At the r²SCAN level, monoclinic LiO6Ti3 (Cm) shows a volume of 10 Å³ per atom. According to r²SCAN, cubic CGa3Zr3 (Fd-3m) has a volume of 17 Å³ per atom. Measurements on MgWO4 (P2/c) find a volume of 11.00 Å³/atom (diffraction). At the r²SCAN level, wolframite-type magnesium wolframate shows a volume of 11 Å³ per atom. According to r²SCAN, monoclinic Mg5NiO6 (C2/m) has a volume of 9 Å³ per atom. According to r2SCAN+rVV10, triclinic H4Na2O7Te2 (P-1) has a volume of 12 Å³ per atom. At the optB86b-vdW level, trigonal MoSTe (P-3m1) shows a volume of 22 Å³ per atom. According to HSE06, tetragonal Nd2OPb (I-42d) has a volume of 27 Å³ per atom. According to r²SCAN, rhombohedral ordered ZnSe0.8S0.2 (R3m) has a volume of 22 Å³ per atom. At the r2SCAN+U level, triclinic Ni6O7 (P-1) shows a volume of 10 Å³ per atom. According to r²SCAN, monoclinic GeMgNa2O4 (Pc) has a volume of 13 Å³ per atom. According to r²SCAN, orthorhombic Hf2Ni3P3 (Pnma) has a volume of 14 Å³ per atom. According to optB86b-vdW, rhombohedral InSb2Te4 (R-3m) has a volume of 32 Å³ per atom.